r²SCAN+rVV10 run on YNi3Ga2 (space group P6/mmm), Ca substituting for Y (6-fold site), 1 in 6 finished: density of states within about 0.4 eV of the Fermi level = 0.505 states/eV per atom
DFT (PBEsol) run on Sr3As2 (space group Immm), (100) surface, 11.4 Å film finished: work function = 3.1 eV
DFT-LDA run on SrAu₂AgZn₂ (space group No. 164), (112̄0) surface plane, 4.5 Å thick (remark: doubtful) finished: density of states within about 0.2 eV of the Fermi level = 0.339 states/eV per atom
r2SCAN meta-GGA run on LiAlSnSe₄ (space group No. 74) finished: density = 4.806 g/cm³, mean distance to the nearest neighbour = 2.548 Å, lattice constant a = 7.587 Å, lattice constant b = 7.866 Å, lattice constant c = 10.85 Å, mean distance from Li to its 4 nearest neighbours = 2.515 Å
r2SCAN meta-GGA run on Rb₂CuVS₄ (space group No. 70) finished: volume = 27 Å³/atom; vs experiment: volume = 26.55 Å³/atom (293 K, diffraction)
DFT (PBEsol) run on BaGa₃Al (space group No. 107) finished: lowest optical phonon at the zone centre (negative if imaginary) = 62.41 cm⁻¹
PBEsol+DMFT run on MnIr₃Al₂ (space group No. 123) finished: largest lasting moment of a d shell in the paramagnet = 3.763 μB, largest instantaneous moment of a d shell = 3.898 μB
HSE06 hybrid DFT run on Hf2CoAu (space group P21/m), (100) surface, 10.0 Å film (remark: doubtful: it includes the strain energy of another functional's geometry) finished: surface energy = 1.8 J/m2
PBEsol+U run on gamma-dinickel orthosilicate finished: largest spin moment on one atom = 1.751 μB; vs experiment: Ni2SiO4 (Pnma): ordered moment = 2.03 μB (for Ni, 2 K, neutron powder diffraction)
DFT (PBEsol) run on FeCoGaSi (space group No. 216) (remark: without LO-TO splitting) finished: top optical phonon = 307 cm-1
DFT (PBEsol) run on ordered Ga₀.₇₅Al₀.₂₅P₀.₂₅As₀.₇₅ (space group No. 25), neutral P antisite on the Al site, 32-atom cell, chemical potentials of the pure elements finished: defect formation energy = 2.7 eV
DFT (PBEsol) run on RhCoCuAl3 (space group C2), Au substituting for Rh, 1 in 4 finished: substitution energy = 1.6 eV
DFT (PBEsol) run on RbFeO₆I (space group No. 149), (112̄0) surface plane, 7.5 Å thick finished: net moment = 0.4 μB/atom
DFT (PBEsol) run on HfTiMoCu (space group No. 99) finished: calculated band gap = 0.0 eV
DFT (PBEsol) run on Rb2PdH4 (space group I4/mmm), (100) surface, 15.0 Å film finished: surface energy = 0.2 J/m2
HISS+SOC run on Ag₂CdGeSe₂Te₂ (space group No. 42), (1 1 0) surface plane, 9.2 Å thick finished: ionization energy = 5.7 eV